| Compound | Space group | Case | Method | Remark | Result | expt. |
|---|---|---|---|---|---|---|
| hexagonal MnRuAs | P-62m | 3 GPa | PBEsol | - | density of states within about 0.2 eV of the Fermi level 0.536 states/eV per atom; spin polarisation near the Fermi level -26.55 %; largest spin moment on one atom 3.487 μB | - |
| rhombohedral Zn2SSe | R3m | - | LDA | - | computed smallest direct gap 1.453 eV | - |
| cubic Ba2TiSnO6 | Fm-3m | (001) in-plane biaxial strain of -2.4% | rigid-ion Morse (force field) | - | volume 13.1 Å³/atom | - |
| CsCl-type VRu | - | (001) in-plane biaxial strain of -1% | PBE | - | lowest optical phonon at the zone centre (negative if imaginary) 65.09 cm⁻¹ | - |
| tetragonal TaVO5 | P4/nmm | - | PBEsol | - | formation energy -2.66 eV/atom | - |
| cubic GdPt3 | Pm-3m | - | PBEsol | - | density of states within about 0.2 eV of the Fermi level 0.669 states/eV per atom; mean Fermi velocity 4.153 10⁵ m/s; spin polarisation near the Fermi level -2.79 %; shear modulus (Hill average) 80.37 GPa; Young's modulus (Hill average) 211.9 GPa; elastic constant C11 277.2 GPa | - |
| tetragonal ScSi2TaO8 | I-4m2 | +1.5% equibiaxial strain in (110), other strain components zero | PBEsol | - | static dielectric constant 14.8 | - |
| orthorhombic Hf2SnGeO8 | Immm | - | PBE0 | - | computed smallest direct gap 4.495 eV | - |
| HfAu2 | I4/mmm | - | PBEsol | - | volume 17.9 Å³/atom | - |
| rhombohedral Ga2AlP3 | R3 | - | PBEsol | - | computed band gap 1.42 eV | - |
| monoclinic In3AuSn | Cm | -1% axial strain in the [010] direction | MACE-MPA-0 (machine-learned potential) | doubtful: it relaxed to a cell whose proportions differ from the given one's by over 8% | energy relative to the unstrained cell 0.090 meV/atom; uniaxial stress, positive in tension -0.099 GPa | - |
| trigonal Ba2TiVS6 | P-3m1 | (0001) in-plane biaxial strain of +1.5% | PBE | doubtful | density of states within about 0.2 eV of the Fermi level 0.332 states/eV per atom | - |
| tetragonal CoIn3 | P4_2/mnm | (001) in-plane biaxial strain of -1.5% | PBEsol | - | computed band gap 0.00 eV | - |
| monoclinic SnBr4 | P2_1/c | 2 GPa | r2SCAN+D3(BJ) | - | lattice constant a 9.765 Å; lattice constant b 6.599 Å; lattice constant c 9.861 Å; density 4.675 g/cm³; mean distance to the nearest neighbour 2.445 Å; shortest distance from Br to its first shell of neighbours 2.442 Å | SnBr4 (P21/c): a = 10.59, b = 7.1, c = 10.66 Å (diffraction, on the paper's own axes); SnBr4 (P21/c) at ambient pressure: density 3.7 g/cm³ (298 K) |
| cubic LaCoO3 | Pm-3m | 7.5 GPa | WC | doubtful | net magnetic moment 0.30 μB/atom | LaCoO3 (phase not stated): saturation moment per atom 0.12 μB (10 K, tensile-strained epitaxial film on LSAT(110), magnetization curve) |
| monoclinic PtNiAl2 | P2_1 | (010) in-plane biaxial strain of +1.6% | LDA | doubtful | density of states within about 0.2 eV of the Fermi level 0.228 states/eV per atom | - |
| trigonal HgCdSeTe | P3m1 | in the HgZnSeTe lattice | MACE-MPA-0 (machine-learned potential) | without LO-TO splitting | highest zone-center phonon frequency 169 cm-1 | - |
| W3MoSe2Te6 | Pm | - | rev-vdW-DF2 | - | volume 25.7 Å³/atom | - |
| rhombohedral ScYO3 | R-3 | - | LDA | - | bulk modulus 174 GPa | - |
| BaNiS2 | P4/nmm | - | PBE | - | lattice constant a 4.422 Å; lattice constant c 8.984 Å; density 4.918 g/cm³; mean distance to the nearest neighbour 2.527 Å; shortest distance from Ni to its first shell of neighbours 2.311 Å; longest distance from Ni to its first shell of neighbours 2.339 Å | a = 4.43, c = 8.893 Å (tetragonal, single crystal), density 4.93 g/cm³ (tetragonal, single crystal, from cell volume, X-ray) |
| rhombohedral PtCo3Si4 | R3 | - | AM05 | - | density of states within about 0.2 eV of the Fermi level 0.441 states/eV per atom | - |
| laffittite (AgHgAsS3) | - | - | PET-OMAD-S (machine-learned potential) | - | volume 21.5 Å³/atom | volume 21.86 Å³/atom (diffraction) |
| tetragonal BaCu2As2 | I4/mmm | - | PET-OMat-S (machine-learned potential) | - | volume 21.0 Å³/atom | - |
| trigonal W4S5Se3 | P3m1 | (0001) in-plane biaxial strain of -1% | PET-MAD-S 1.6+D3(BJ) (machine-learned potential) | - | energy relative to the unstrained cell 3.441 meV/atom; mean in-plane stress, positive in tension -2.937 GPa | - |